Simulation summary

Crystal  Symmetry  Case  Functional  Remark  Result  experiment
ordered In0.5Ga0.5Bi  P3m1  -  PET-OMAD-S (machine-learned potential)  -  E_f 0.07 eV/atom  -
NbMoCo6  P-6m2  -  r2SCAN+rVV10  doubtful: it includes the strain energy of another functional's geometry  E_f 0.04 eV/atom  -
EuRh2SiP  I4/mmm  -  PBE+U  -  a-axis length 4.275 Å; unit cell dimension c 19.08 Å  -
Y2CoZn4Pb4  Pmm2  +2% biaxial strain in the (010) plane  PBE  -  distance from Pb to its farthest first-shell neighbor 3.590 Å; εzz (z normal to the (010) plane) -1.839 %  -
AuFeV2O7  C2  -  PBE  -  E_f -1.70 eV/atom  -
NaBaZrBiO6  P4/nmm  -0.5% uniaxial strain along [110]  r2SCAN  -  E_strained − E_unstrained 0.366 meV per atom; uniaxial stress (+ tensile, − compressive) -1.385 GPa  -
In3AlGa2N6  P31m  -  GW (G0W0@PBEsol)  -  calculated minimum vertical band gap 0.964 eV  -
ordered InAs0.25Sb0.75  P-4m2  at 3 GPa  PBE  -  lowest ω_opt(Γ) (< 0 if imaginary) 31.35 cm^-1  -
wurtzite AlAs  P6_3mc  on the lattice of GaAs  HSE06+D3(BJ)  -  calculated minimum vertical band gap 2.541 eV  unstrained AlAs (F-43m): smallest direct gap 3.02 eV (300 K)
CaAl2ZrO6  R32  -  PBE  -  calculated minimum vertical band gap 3.680 eV  -
PdNi3Ge4  Pm  -0.8% uniaxial strain along [100]  PBE  -  volume 14.4 Å^3/atom  -
Pb4SSeTe2  Pmm2  +1.6% biaxial strain in the (010) plane  PBEsol  -  volume 31.0 Å^3/atom  -
AuTe2I  Pmma  -  PBE  -  volume 32.4 Å^3/atom  volume 30.24 Å³/atom (diffraction)
Ga3ScAl2N6  P31m  +1% biaxial strain in the (0001) plane  PET-OMat-S (machine-learned potential)  -  E_strained − E_unstrained 2.611 meV per atom; average in-plane stress (tensile positive) 3.509 GPa  -
Zn3NiBr8  -  two-dimensional structure  HSE06  -  net magnetization 0.17 μ_B/atom  -
TiHfCN  P3m1  -  TPSS  -  DOS within ~0.2 eV of EF 0.574 states/eV per atom; mean carrier speed at the Fermi energy 3.164 10⁵ m/s  -